Computed values

MS2 predicts that TiSiN2O [Cc] (remark: doubtful) has a hole mass (harmonic mean over directions) of 2.368 m_e.
PET-MAD-S 1.6 (machine-learned potential) predicts that α-molybdenum disilicide (+2.4% strain along [001], no Poisson relaxation) has an energy relative to the unstrained cell of 10.71 meV/atom and a uniaxial stress, positive in tension of 10.29 GPa.
PBE predicts that Sm2Co3Al9 [Cmcm] has a lattice constant a of 12.81 Å, a lattice constant b of 7.509 Å and a lattice constant c of 9.418 Å. When it is measured, a = 12.826 Å (X-ray powder diffraction, on the paper's own axes).
PBEsol predicts that a sheet of cupric oxide (CuO) has a work function of 4.96 eV.
HSE06+D3(BJ) gives La2MoN2O2 [P-6m2] a net magnetic moment of 0.22 μB per atom.
LDA predicts that LiCdF3 [Pm-3m] has a bulk modulus of 83 GPa.
PBEsol predicts that K5NaSe3 [P-62m] has a formation energy of -0.91 eV per atom.
rVV10 gives Sr2CoWS6 [Fm-3m] a net magnetic moment of 0.11 μB per atom.
PBE gives InAlPSb [Pmm2] (+2.4% uniaxial deformation along [001]) a calculated band gap of 0.22 eV.
SCAN predicts that CsCl-type IrAl (at 5 GPa) has a volume of 12.8 Å³ per atom.
PBE gives GeScSbS4 [I-4m2] a formation energy of -0.75 eV per atom.
SevenNet-0 (machine-learned potential) gives ordered Cd0.75Zn0.25Se [Cm] (under biaxial strain of +2% in the (010) plane) a volume of 28.9 Å³ per atom.
PBE gives a sheet of Hf2S2SeTe (biaxially strained in plane by +2.4%) an ionization potential of 5.00 eV.
MACE-MPA-0 (machine-learned potential) gives CuAu-I ordered In0.5Ga0.5As [P-4m2] a volume of 26.8 Å³ per atom.
MACE-MPA-0 (machine-learned potential) gives MnFeCo [I4mm] a bulk modulus of 93 GPa.
r²SCAN gives B2NSb [P-4m2] a volume of 12.0 Å³ per atom.
PET-MAD-S 1.6 (machine-learned potential) predicts that Pt5SbPb [P4/mmm] has a shear modulus (Hill average) of 31.89 GPa, a Young's modulus (Hill average) of 89.36 GPa, an elastic constant C11 of 190.5 GPa, an elastic constant C12 of 147.5 GPa, an elastic constant C13 of 125.1 GPa and an elastic constant C33 of 183.6 GPa.
PET-MAD-S 1.6+D3(BJ) (machine-learned potential) predicts that 3R-molybdenum disulphide [R3m] (remark: without LO-TO splitting) has a highest zone-center phonon frequency of 437 cm⁻¹. In experiments on MoS2 (P63/mmc), the highest zone-centre phonon is 470 cm⁻¹ (300 K, infrared reflectivity).
PBEsol gives tetrataenite (FeNi) (-2% uniaxial deformation along [110]) a volume of 10.7 Å³ per atom. In the lab, unstrained FeNi (P4/mmm) shows a volume of 11.49 Å³/atom (diffraction).
PBEsol gives gallium phosphide (GaP) a calculated smallest direct gap of 1.502 eV. Experimentally, GaP (F-43m) has a smallest direct gap of 2.78 eV (298 K, at zone centre).
MEAM (force field) gives NiPt [R-3m] (under biaxial strain of +1% in the (0001) plane) an energy relative to the unstrained cell of 3.031 meV/atom and a mean in-plane stress, positive in tension of 3.578 GPa.
PET-OMat-S (machine-learned potential) predicts that Hf2Si2Ge3C [Fmm2] has a lowest optical phonon at the zone centre (negative if imaginary) of 54.68 cm⁻¹.
GFN1-xTB (tight binding) predicts that hcp copper [P63/mmc] (starting from the P-3m1 structure) has an energy relative to the hcp structure of 0.010 meV/atom.
MACE-MPA-0 (machine-learned potential) predicts that ordered Ta0.25Nb0.75 [Pm-3n] has a lowest optical phonon at the zone centre (negative if imaginary) of 72.43 cm⁻¹.
PBE gives a sheet of Sb3InSe2Te4 (-0.75% uniaxial strain in its plane, at right angles to a shortest lattice vector) a lattice constant a of 4.226 Å, a lattice constant b of 7.294 Å, a mean distance to the nearest neighbour of 2.918 Å, a height between the outermost atoms of 7.044 Å, a shortest distance from Sb to its first shell of neighbours of 2.890 Å and a longest distance from Sb to its first shell of neighbours of 3.182 Å.
SevenNet-0 (machine-learned potential) gives NaNbO2S [P4/mmm] (at 10 GPa) a volume of 14.8 Å³ per atom.
PBEsol predicts that ordered Sn0.5Ge0.25Si0.25 [P3m1] (under biaxial strain of +1.5% in the (0001) plane) has a volume of 28.3 Å³ per atom.
PBE gives Rh5PtB6 [R32] a density of states within about 0.4 eV of the Fermi level of 0.238 states/eV per atom.
LDA gives CoAg [P3m1] (under biaxial strain of -1% in the (0001) plane) a net magnetic moment of 0.81 μB per atom.
MACE-MPA-0 (machine-learned potential) predicts that Ba2Sn2Se3Te3 [P-6m2] has a lowest optical phonon at the zone centre (negative if imaginary) of -46.20 cm⁻¹.
HSE06 predicts that cinnabar (mercury sulfide) (biaxially strained by -3% in the (0001) plane, cell otherwise fixed) has a calculated smallest direct gap of 1.746 eV. As measured, unstrained HgS (P3121) has a band gap of 2.1 eV (red form).
PW91 gives VSi3 [Pm-3n] a formation energy of 0.10 eV per atom.